First-principles data

crystal  symmetry  system  functional  remark  theoretical least direct gap [eV]  experiment
Tl₆SeI₄  No. 128  using the r2SCAN-rVV10 relaxed structure  CAM-B3LYP  -  4.24  band gap 1.86 eV (tetragonal, direct)
Tl₃PS₄  No. 62  using the r2SCAN-rVV10 relaxed structure  HSE06 with spin-orbit coupling  -  2.45  band gap 2.0 eV (from S K emission and absorption edges, error 0.2 eV, X-ray emission and absorption)
rhombohedral Bi2Se3  R-3m  -  r2SCANh  -  1.21  band gap 0.27 eV (tetradymite, 298 K)
YCrO4  I41/amd  -  r2SCANh  -  1.59  -
LiInS₂  No. 33  -  GGA-PBE  -  2.21  band gap 3.72 eV (orthorhombic wurtzite-type (beta-NaFeO2 type), single crystal, 80 K, optical absorption edge)
Cs₃As  No. 185  using the r2SCAN-rVV10 relaxed structure  an optimally tuned hybrid with spin-orbit coupling  -  0.91  -
CsErZnTe₃  No. 63  using the r2SCAN-rVV10 relaxed structure  LAK  4f levels left out  1.82  band gap 2.12 eV (orthorhombic, approximate)
cubic RbBH4  F-43m  -  HSE06+D3  -  7.39  -
ThOTe  No. 129  -  optB86b-vdW  -  0.22  optical gap 1.45 eV (at an unstated temperature, by optical absorption, on a single crystal)
MoF₅  No. 12  -  LAK  -  0.89  -
Li2SiO3  Cmc21  -  AM05  -  5.58  -
ZrSe₃  No. 11  using the r2SCAN-rVV10 relaxed structure  LC-ωPBE  -  5.91  -
Tb₄GaSbS₉  No. 41  geometry optimized with r2SCAN  G0W0@r2SCAN  4f levels left out  3.54  band gap 2.44 eV (orthorhombic)
Cs₂Hg₆S₇  No. 102  -  GGA-PBEsol  -  0.63  band gap 1.63 eV (tetragonal)
rock-salt LiBr  Fm-3m  on the r2SCAN structure  CAM-B3LYP  -  9.17  band gap 7.95 eV (NaCl structure)
tetragonal LaOCl  -  geometry optimized with r2SCAN  TASK  -  5.49  -
Bi₂Ga₄O₉  No. 55  -  SCAN  -  3.23  band gap 2.75 eV (powder)
β-FeSO₄  -  -  RPBE  -  0.48  -
half-Heusler HfPdSn  -  -  HSE06+D3  -  1.78  -
Zn2P2S6  C2/m  on the r2SCAN+rVV10 structure  r2SCAN0  -  4.52  -
marcasite-type FeSe2  Pnnm  -  r2SCAN+rVV10  -  1.31  -
Ni₂SiO₄ spinel  -  -  HSEsol  -  4.83  -
cubic Ag₂MoO₄  -  geometry optimized with r2SCAN  HSE  -  3.60  optical gap 3.38 eV (the highest of five samples, the lowest being 3.30 eV, at an unstated temperature, by diffuse reflectance, on a powder)
NiCr2O4  Fd-3m  -  HSE  -  3.61  optical gap 1.8 eV (spinel, ceramic, 298 K, UV-Vis absorption)
AlI₃  No. 14  -  HSE06+D3  -  3.97  -
BaSn₂S₅  No. 56  -  HSE06+D3  -  2.69  -
Cs₂MgGe₃Se₈  No. 19  -  r2SCAN+rVV10  -  1.88  band gap 2.04 eV (orthorhombic)
Bi₇O₅F₁₁  No. 5  -  HSE  it relaxed far from the starting structure  5.34  band gap 4.05 eV (UV-vis diffuse reflectance)
cubic perovskite CsPbCl₃  -  -  r2SCAN+D4  -  2.41  -
Cu3N  Pm-3m  on the r2SCAN structure  HISS  -  1.96  Cu3N (Pm-3m): smallest direct gap 1.77 eV (direct Tauc gap, N-rich film sputtered in N2+Ar at 3.5 Pa, surface oxidised, transmission)
Pb3(B3O7)(NO3)  Pnma  -  rVV10  -  2.91  -
LaOBr  P4/nmm  -  revTPSS  -  3.84  band gap 5.35 eV (powder, diffuse reflectance)